cubic indium phosphide [F-43m, No. 216], +1% (001) biaxial strain by GGA-PBE (remark: without LO-TO splitting) -> top zone-centre optical mode 280 cm-1 [lab value: unstrained InP (zincblende, F-43m): highest zone-centre phonon 308.2 cm⁻¹ (4.2 K, quoted from earlier work)]
trigonal Te [P3121], -2% biaxial strain in the (0001) plane by PBE+D3+SOC (remark: without LO-TO splitting) -> top zone-centre optical mode 114 cm-1 [lab value: unstrained Te (P3221): highest zone-centre phonon 141 cm⁻¹ (Raman at room temperature)]
GaAlNAs [P3m1], +2% biaxial strain in the (0001) plane by revPBE (remark: without LO-TO splitting) -> top zone-centre optical mode 633 cm-1
LiNa2CuTe2 [P-6m2, No. 187] by PET-OMat-S (machine-learned potential) (remark: without LO-TO splitting) -> top zone-centre optical mode 412 cm-1
monoclinic sodium hydroxide by GGA-PBE (remark: without LO-TO splitting) -> top zone-centre optical mode 3714 cm-1
SrPbZr2O6 [I-42m, No. 121] by GGA-PBEsol (remark: without LO-TO splitting) -> top zone-centre optical mode 789 cm-1
ZnCd3Te4 [P-43m, No. 215], under uniaxial strain of -3.6% in the [110] direction, other dimensions fixed by GGA-PBE (remark: without LO-TO splitting) -> top zone-centre optical mode 201 cm-1
gallium(II) sulfide, freestanding sheet, biaxially strained in plane by +1.2% by r2SCAN+SOC (remark: without LO-TO splitting) -> top zone-centre optical mode 355 cm-1
HgZnSeTe [R3m] by PET-MAD-S 1.6 (machine-learned potential) (remark: without LO-TO splitting) -> top zone-centre optical mode 175 cm-1
SrPbPI [Pmm2] by PET-OMAD-S+D3(BJ) (machine-learned potential) (remark: without LO-TO splitting) -> top zone-centre optical mode 283 cm-1
BiGaPAs [Pmm2, No. 25] by PET-MAD-S 1.6 (machine-learned potential) (remark: without LO-TO splitting) -> top zone-centre optical mode 291 cm-1
SrLaNi2S6 [Fm-3m, No. 225] by PET-OMat-S (machine-learned potential) (remark: without LO-TO splitting) -> top zone-centre optical mode 379 cm-1
TiHf2NbO8 [Pmmm, No. 47] by PET-OMat-S (machine-learned potential) (remark: without LO-TO splitting) -> top zone-centre optical mode 765 cm-1
CsCl-type ScRu, under uniaxial strain of -3.6% in the [001] direction by GGA-PBEsol (remark: without LO-TO splitting) -> top zone-centre optical mode 232 cm-1
Ti3Nb2N5 [R-3m, No. 166] by PET-MAD-S 1.6 (machine-learned potential) (remark: without LO-TO splitting) -> top zone-centre optical mode 572 cm-1
SrRu2As2 [I4/mmm] by r²SCAN (remark: without LO-TO splitting) -> top zone-centre optical mode 279 cm-1
β-molybdenum digermanide, pressurized to 3 GPa by GGA-PBEsol (remark: without LO-TO splitting) -> top zone-centre optical mode 274 cm-1
Hf2SnGeO8 [P2, No. 3] by PET-OMat-S (machine-learned potential) (remark: without LO-TO splitting) -> top zone-centre optical mode 792 cm-1
B2 ScAg [Pm-3m, No. 221] by LDA (remark: without LO-TO splitting) -> top zone-centre optical mode 171 cm-1
GaAl2N3 [Cmc2_1, No. 36], constrained to the InAl2N3 lattice by GGA-PBE (remark: without LO-TO splitting) -> top zone-centre optical mode 623 cm-1
Cs2SnGeCl6 [P4/mmm] by LDA (remark: without LO-TO splitting) -> top zone-centre optical mode 250 cm-1
In2Al2Sb3As [R3m, No. 160] by PET-OMAD-S (machine-learned potential) (remark: without LO-TO splitting) -> top zone-centre optical mode 345 cm-1
α-rhombohedral boron, -0.8% (10-10) biaxial strain by GGA-PBEsol (remark: without LO-TO splitting) -> top zone-centre optical mode 1206 cm-1
molybdenum disulfide, freestanding sheet, uniaxial strain of +1.6% in the sheet plane, transverse to the shortest primitive vector, no Poisson relaxation by REBO (force field) (remark: without LO-TO splitting) -> top zone-centre optical mode 501 cm-1
MgZn3S3Te [P3m1], -1.5% uniaxial strain along [11-20] by GGA-PBEsol (remark: without LO-TO splitting) -> top zone-centre optical mode 365 cm-1
hexagonal germanium dioxide by GGA-PBE (remark: without LO-TO splitting) -> top zone-centre optical mode 882 cm-1 [lab value: highest zone-centre phonon 960 cm⁻¹ (Raman)]
Zr3TiN4 [P4/mmm, No. 123] by GGA-PBE (remark: without LO-TO splitting) -> top zone-centre optical mode 599 cm-1
C15 ZrFe2 [Fd-3m] by EAM (force field) (remark: without LO-TO splitting) -> top zone-centre optical mode 399 cm-1
Mg3Na2P2S [P4/mmm, No. 123], -2.4% (001) biaxial strain by GGA-PBEsol (remark: without LO-TO splitting) -> top zone-centre optical mode 384 cm-1
Ni2PI [R-3m, No. 166] by MACE-MPA-0 (machine-learned potential) (remark: doubtful: it relaxed to a cell whose proportions differ from the given one's by over 8%; without LO-TO splitting) -> top zone-centre optical mode 300 cm-1
In4SnSiO10 [Amm2, No. 38] by GGA-PBEsol (remark: without LO-TO splitting) -> top zone-centre optical mode 798 cm-1
Ti2NbMoS8 [C2/m, No. 12] by GFN1-xTB (tight binding) (remark: without LO-TO splitting) -> top zone-centre optical mode 338 cm-1